Simulation summary

Calculations on Pb2Au4P3Sb [Cm, monoclinic] (-2% uniaxial strain along [100]) with PBE yield a density of states within about 0.2 eV of the Fermi level of 0.345 states/eV per atom.

With TPSS, we obtain for Cu5Pt [C2/m, monoclinic] (+1% uniaxial strain along [001], other dimensions held) a density of states within about 0.2 eV of the Fermi level of 0.320 states/eV per atom.

With PBE, we obtain for bcc V (+1.5% biaxial strain in the (110) plane, other dimensions held) a density of states within about 0.2 eV of the Fermi level of 1.761 states/eV per atom, a mean Fermi velocity of 3.949 10⁵ m/s, an energy relative to the unstrained cell of 7.646 meV/atom and a mean in-plane stress, positive in tension of 5.325 GPa.

Calculations on AlGaNiRu [P4mm, tetragonal] (-2% biaxial strain in the (001) plane) with r2SCAN yield a density of states within about 0.2 eV of the Fermi level of 0.335 states/eV per atom and a mean Fermi velocity of 5.510 10⁵ m/s.

With PBEsol, we obtain for Mo4Cr2NbHf [P4/mmm, tetragonal] (+1% uniaxial strain along [001]) (remark: doubtful: the average over energy may be far from the value at the Fermi level itself, and can even change the other way) a density of states within about 0.2 eV of the Fermi level of 0.697 states/eV per atom.

With PBEsol, we obtain for PtTiP2Cl2 [P2/m, monoclinic] (on the lattice of ZrPtP2Cl2) (remark: doubtful) a density of states within about 0.2 eV of the Fermi level of 0.297 states/eV per atom.

Calculations on ZrSeTe [R3m] with PBE+D3(BJ) (remark: doubtful) yield a density of states within about 0.2 eV of the Fermi level of 0.301 states/eV per atom.

Calculations on Ni2PdCoFe4 [P4/mmm, tetragonal] with PW91 yield a density of states within about 0.2 eV of the Fermi level of 1.162 states/eV per atom, a spin polarisation near the Fermi level of -76.88 % and a largest spin moment on one atom of 2.832 μB.

Calculations on ordered Sn0.375Si0.625 [R3m, rhombohedral] (+2.4% biaxial strain in the (0001) plane) with r2SCAN yield a density of states within about 0.2 eV of the Fermi level of 0.019 states/eV per atom.

With PBEsol, we obtain for ordered PdGe0.5Si0.5 [Pmn21, orthorhombic] a density of states within about 0.2 eV of the Fermi level of 0.245 states/eV per atom.

With PBE+D3, we obtain for 2H-Au (-1.6% biaxial strain in the (11-20) plane) a density of states within about 0.2 eV of the Fermi level of 0.305 states/eV per atom, a mean Fermi velocity of 12.07 10⁵ m/s and a mean in-plane stress, positive in tension of -0.772 GPa.

With PBE, we obtain for Pb2SiGe3 [P3m1] (+1% biaxial strain in the (0001) plane) a density of states within about 0.2 eV of the Fermi level of 0.171 states/eV per atom and a mean in-plane stress, positive in tension of 0.790 GPa.

Calculations on Ru2VTa [P4/mmm, tetragonal] (-0.75% biaxial strain in the (001) plane) with PBEsol yield a density of states within about 0.2 eV of the Fermi level of 0.908 states/eV per atom, a mean Fermi velocity of 3.724 10⁵ m/s, an energy relative to the unstrained cell of 1.575 meV/atom and a mean in-plane stress, positive in tension of -2.588 GPa.

Calculations on Co2Pd [Immm] (+3% biaxial strain in the (001) plane) with r2SCAN yield a density of states within about 0.2 eV of the Fermi level of 0.939 states/eV per atom, a mean Fermi velocity of 3.197 10⁵ m/s, a spin polarisation near the Fermi level of -73.78 % and a largest spin moment on one atom of 2.042 μB.

Calculations on Al2GaCu2 [P3m1, trigonal] with PBE yield a density of states within about 0.2 eV of the Fermi level of 0.314 states/eV per atom.

Calculations on Mn6ZnGeC2 [P4/mmm] (+6.75% shear strain between [100] and [001]) with PBEsol yield a density of states within about 0.2 eV of the Fermi level of 0.754 states/eV per atom, a spin polarisation near the Fermi level of -40.24 %, a largest spin moment on one atom of 2.206 μB, an energy relative to the unstrained cell of 10.24 meV/atom and a shear stress of 4.805 GPa.

With LAK, we obtain for Ta4CN2 [I4/mmm, tetragonal] a density of states within about 0.2 eV of the Fermi level of 0.387 states/eV per atom.

With PBE, we obtain for PdPtTa6 [P4/mmm, tetragonal] a density of states within about 0.2 eV of the Fermi level of 0.960 states/eV per atom.

Calculations on SnNiRhMn [F-43m, cubic] (+3% biaxial strain in the (111) plane, other dimensions held) with PBEsol yield a density of states within about 0.2 eV of the Fermi level of 0.779 states/eV per atom, a mean Fermi velocity of 3.978 10⁵ m/s, a spin polarisation near the Fermi level of -31.76 %, a largest spin moment on one atom of 3.582 μB, an energy relative to the unstrained cell of 30.05 meV/atom and a mean in-plane stress, positive in tension of 10.47 GPa.

Calculations on AuGaSSe [P-6m2] with PBE+D3 yield a density of states within about 0.2 eV of the Fermi level of 0.348 states/eV per atom.

With PBE, we obtain for Al3B5C [Amm2] (+1.5% biaxial strain in the (001) plane) a density of states within about 0.2 eV of the Fermi level of 0.178 states/eV per atom, an energy relative to the unstrained cell of 4.541 meV/atom and a mean in-plane stress, positive in tension of 5.707 GPa.

With optB86b-vdW, we obtain for MnAu2 [I4/mmm] (+0.8% biaxial strain in the (001) plane) a density of states within about 0.2 eV of the Fermi level of 0.340 states/eV per atom, a mean Fermi velocity of 7.636 10⁵ m/s, a spin polarisation near the Fermi level of -7.30 %, a largest spin moment on one atom of 3.794 μB, an energy relative to the unstrained cell of 0.964 meV/atom and a mean in-plane stress, positive in tension of 1.014 GPa. As measured, unstrained MnAu2 (I4/mmm) has an ordered moment of 3.5 μB (for Mn).

With PBE, we obtain for Co2PI [P-6m2] (at 10 GPa) a density of states within about 0.2 eV of the Fermi level of 0.706 states/eV per atom and a mean Fermi velocity of 3.231 10⁵ m/s.

Calculations on PdPtSi [P-62m] with vdW-DF yield a density of states within about 0.2 eV of the Fermi level of 0.173 states/eV per atom.